Sr$_{2}$GeO$_{4}$ in P2$_{1}$/m, at 4 GPa by r²SCAN -> longest distance from O to its first shell of neighbours 1.762 Å, change in volume -5.941 %
Ta$_{2}$O$_{5}$ in Cmmm, under +3% shear between [001] and [100] by DSH -> computed smallest direct gap 5.196 eV; vs expt.: unstrained Ta2O5 (Amm2): band gap 4.0 eV (powder, diffuse reflectance)
LiIrSe2 in R-3m, +1.5% biaxial strain in the (11-20) plane by r²SCAN -> energy relative to the unstrained cell 2.993 meV/atom, mean in-plane stress, positive in tension 1.683 GPa
Ca$_{3}$Bi$_{2}$Se$_{6}$ in R-3m by rVV10 -> hole mass (harmonic mean over directions) 0.392 m_e, shear modulus (Hill average) 25.72 GPa, Young's modulus (Hill average) 64.10 GPa, elastic constant C11 84.96 GPa, elastic constant C12 24.54 GPa
beta-FeB in Pnma by HSE -> computed band gap 0.00 eV; vs expt.: band gap 0 eV (a metal, no gap)
CaZrIr$_{2}$Al in I-4m2 by r2SCAN+D3(BJ) -> energy of formation -0.79 eV/atom
OsHBr$_{6}$ in C2/m, at 2 GPa by HSE06+D3(BJ) -> computed band gap 1.10 eV
IrCoAl$_{2}$ in Fm-3m, lattice fixed to that of IrRhAl$_{2}$ by HISS -> computed band gap 0.00 eV
Cs$_{2}$SrFeO$_{6}$ in Fm-3m by GGA-PBEsol (remark: not the ground state; doubtful) -> shear modulus (Hill average) 33.49 GPa, Young's modulus (Hill average) 85.74 GPa, elastic constant C11 115.3 GPa, elastic constant C12 39.89 GPa, elastic constant C44 30.95 GPa, Poisson's ratio (Hill average) 0.280
BaPtBiO$_{6}$ in P312 by GGA-PBEsol -> density of states within about 0.2 eV of the Fermi level 0.830 states/eV per atom, shear modulus (Hill average) 30.84 GPa, Young's modulus (Hill average) 82.60 GPa, elastic constant C11 159.6 GPa, elastic constant C12 95.41 GPa, elastic constant C13 54.88 GPa
PdCu4Bi in F-43m by PET-OMAD-S (machine-learned potential) -> shear modulus (Hill average) 33.86 GPa, Young's modulus (Hill average) 93.37 GPa, elastic constant C11 165.6 GPa, elastic constant C12 109.5 GPa, elastic constant C44 38.44 GPa, Poisson's ratio (Hill average) 0.379
NaNCO in R3m by LDA -> volume 12.9 Å³/atom; vs expt.: volume 13.93 Å³/atom (diffraction)
Hf$_{3}$Te in Pm-3m by r²SCAN -> energy of formation -0.16 eV/atom
dhcp Au, P63/mmc starting geometry by GGA-PBEsol -> resistivity from phonons at 300 K (in the basal plane) 2.651 μΩ cm, resistivity from phonons at 300 K (along c) 2.962 μΩ cm, electron-phonon coupling constant λ 0.186, electrons' mean free path at 300 K 32.09 nm; vs expt.: Au (Fm-3m): resistivity 2.3 μΩ cm (298 K), electron–phonon coupling constant 0.13 (femtosecond pump-probe reflectivity); Au (fcc, Fm-3m): resistivity 2.4 μΩ cm (293 K)
Rb$_{2}$CdZnP$_{2}$ in P-6m2 by BEEF-vdW -> shear modulus (Hill average) 18.80 GPa, Young's modulus (Hill average) 46.42 GPa, elastic constant C11 76.44 GPa, elastic constant C12 28.68 GPa, elastic constant C13 8.18 GPa, elastic constant C33 40.38 GPa
CaIn$_{4}$BiSb in Cm by vdW-DF3-opt2 -> energy of formation -0.22 eV/atom
LaIrAs$_{2}$ in R-3m by HSE -> density of states within about 0.2 eV of the Fermi level 0.042 states/eV per atom
InTe in R3m, -3% biaxial strain parallel to (0001) by rev-vdW-DF2 -> volume 34.7 Å³/atom; vs expt.: unstrained InTe (Fm-3m): volume 29.22 Å³/atom (diffraction)
RbScSe$_{2}$ in R-3m by SevenNet-l3i5 (machine-learned potential) -> bulk modulus 37 GPa
Ca$_{2}$Al$_{2}$Se$_{5}$ in Ima2 by r2SCAN+D4 (remark: without LO-TO splitting) -> top optical phonon 373 cm-1
InBiTe$_{2}$ in R3m by HSE -> mean electron mass 0.23 m_e
Ca$_{2}$AgZn$_{3}$ in R-3m by r²SCAN -> density 5.284 g/cm³, mean distance to the nearest neighbour 2.917 Å, lattice constant a 5.496 Å, lattice constant c 13.85 Å, mean distance from the Ag site to its 6 nearest neighbours 2.800 Å
Y$_{2}$LuAlS$_{6}$ in R3 by GGA-PBEsol -> lowest optical phonon at the zone centre (negative if imaginary) 83.31 cm⁻¹, mean electronic relative permittivity 6.954, long-wavelength refractive index (mean over directions) 2.637, birefringence (extraordinary less ordinary index) -0.013
stannite Cu$_{2}$ZnSiTe$_{4}$ by BLYP+D3(BJ)-ATM -> lowest optical phonon at the zone centre (negative if imaginary) 47.24 cm⁻¹
Ti$_{2}$VNi in P4/mmm by r²SCAN -> lowest optical phonon at the zone centre (negative if imaginary) 169.7 cm⁻¹
BaCaSn$_{3}$O$_{8}$ in Cm by GGA-PBEsol -> mean electron mass 0.36 m_e
HfMnRuRh in F-43m by r²SCAN -> volume 15.4 Å³/atom
BaSrAg$_{2}$Te$_{2}$F$_{2}$ in P4mm by AM05 -> computed smallest direct gap 1.343 eV
SiSe$_{2}$ in Ibam, at 6 GPa by revPBE0 -> computed smallest direct gap 3.418 eV
Zr$_{2}$Ru in P-3m1, lattice fixed to that of Ta$_{2}$Ru by r²SCAN (remark: without LO-TO splitting) -> top optical phonon 241 cm-1
Al3PAsSb in C2221 by r²SCAN -> volume 24.0 Å³/atom
Mo2NiAl3 in R-3m by HSE -> volume 13.6 Å³/atom